Na2Ge2O3 (I213) was studied in DFT-r2SCAN, where its calculated bandgap energy equals 1.4 eV.

Pd3Ag (P63/mmc) was studied in DFT-r2SCAN, where its calculated bandgap energy equals 0.0 eV.

Within DFT-HSE06, ZnInS2Cl (P-4) is found to have a calculated bandgap energy of 2.8 eV.

Within HSE06+D3, Ba4Cu2MgScO5TeSeF (P4/nmm) is found to have a calculated bandgap energy of 2.3 eV.

Within DFT-HSE06, CsTh2I5 (P-1) is found to have a calculated bandgap energy of 0.6 eV.

sulvanite Cu3TaS4 was studied in DFT-HSE06, where its calculated bandgap energy equals 3.0 eV. Measurements on it find a band gap of 2.75 eV (powder, optical measurement).

Within DFT-PBEsol, ReCoB4 (Pmma) is found to have a calculated bandgap energy of 0.0 eV.

marcasite FeTe2 was studied in DFT-HSE06, where its calculated bandgap energy equals 1.1 eV. Experimentally, FeTe2 (Pnnm) has a band gap of 0.92 eV (thermal gap).

Ca15Ge8SiO32 (P1) was studied in r2SCANh, where its calculated bandgap energy equals 3.8 eV.

Within DFT-HSE06, CeGeAsO6 (P312) is found to have a calculated bandgap energy of 3.8 eV.

Within r2SCAN+rVV10, Er2RhAs2 (P63/mmc) (remark: 4f levels left out) is found to have a calculated bandgap energy of 0.0 eV.

Within HSE06+D3, GeSi7C8 (P63mc) is found to have a calculated bandgap energy of 3.1 eV.

GdAsO3 (Pnma) was studied in DFT-HSE06, where its calculated bandgap energy equals 3.8 eV.

Within r2SCAN+U, LiVO3 (P21/c) is found to have a calculated bandgap energy of 3.5 eV. Experiment gives LiVO3 (C2/c) a band gap of 3.1 eV (powder, 295 K, diffuse reflectance).

Within DFT-HSE06, Ti3B4O6N4 (P312) is found to have a calculated bandgap energy of 1.6 eV.

Rh2Ge3Te3 (R-3) was studied in DFT-HSE06, where its calculated bandgap energy equals 0.7 eV.

YNiCl (R-3m) was studied in r2SCAN+rVV10, where its calculated bandgap energy equals 0.0 eV.

Within DFT-HSE06, IrBiSb (P21/c) is found to have a calculated bandgap energy of 0.2 eV.

Within DFT-HSE06, RbCuSe (P63/mmc) is found to have a calculated bandgap energy of 1.2 eV.

Within HSEsol, cubic MgZrF6 is found to have a calculated bandgap energy of 9.3 eV.

FeTi3O8 (Immm) was studied in r2SCAN+U, where its calculated bandgap energy equals 0.6 eV.

Within r2SCAN+rVV10, CsKZnPH (Cmc21) is found to have a calculated bandgap energy of 1.2 eV.

GeSi39C40 (P3m1) was studied in DFT-HSE06, where its calculated bandgap energy equals 2.2 eV.

Within DD-RSH-CAM with spin-orbit coupling, W3TeS5 (Cm) is found to have a calculated bandgap energy of 1.2 eV.

defect chalcopyrite HgIn2Te4 was studied in r2SCAN+rVV10, where its calculated bandgap energy equals 1.0 eV. Measurements on HgIn2Te4 (I-4) find a band gap of 0.86 eV.

Hg10GeTcSe4S8 (P1) was studied in DFT-HSE06, where its calculated bandgap energy equals 0.9 eV.

Within DFT-HSE06, Li2ZrO3 (C2/m) is found to have a calculated bandgap energy of 5.8 eV. In experiments on Li2ZrO3 (C2/c), the smallest direct gap is 5.5 eV (powder, UV-vis diffuse reflectance).

GaAl3Te6 (P-1) was studied in evGW0, where its calculated bandgap energy equals 2.8 eV.

Within DFT-HSE06, DyY3S6 (P21/m) (remark: 4f levels left out) is found to have a calculated bandgap energy of 1.4 eV.

AuSi7(P2O7)8 (P-1) was studied in DFT-HSE06, where its calculated bandgap energy equals 2.2 eV.

Within DFT-HSE06, LuZnGaO4 (P21/c) is found to have a calculated bandgap energy of 4.0 eV.

Within DFT-HSE06, Bi5Ir3Mo12O48 (R3) is found to have a calculated bandgap energy of 3.1 eV.